Simulation summary

| formula | symmetry | case | experiment | functional | remark | result |
|---|---|---|---|---|---|---|
| CaO6PbSn2 | No. 25 | - | - | SevenNet-l3i5 (machine-learned potential) | - | wavenumber of the lowest-lying optical phonon at the Brillouin zone centre (negative if imaginary) 15.71 1/cm |
| manganese(II) chloride | No. 12 | - | - | DFT-LDA | - | volume 20.3 Å3/atom |
| B2 RuTi | No. 221 | - | - | r2SCAN meta-GGA | - | bulk modulus B_0 229 GPa |
| GaKSSe | - | atomically thin sheet | - | BLYP | - | DOS near E_F (about ±0.2 eV) 1.432 states/eV per atom |
| zinc-blende ZnS | No. 216 | under biaxial strain of -2% in the (111) plane | unstrained ZnS (F-43m): volume 19.09 Å³/atom (diffraction) | DFT (PBEsol) | - | volume 18.7 Å3/atom |
| O6RbScTi2 | No. 121 | at 2.5 GPa | - | r2SCAN meta-GGA | - | effective mass of electrons 1.37 mₑ |
| WO3 | P4/nmm | - | - | TPSS | doubtful: it includes the strain energy of another functional's geometry | energy relative to the P21/c phase -1.10 meV/atom |
| HfSe4V | - | atomically thin sheet | - | PW91 | - | DOS near E_F (about ±0.2 eV) 0.426 states/eV per atom; spin polarization ratio near the Fermi energy 75.31 %; largest single-site spin moment (m_max) 1.138 μ_B |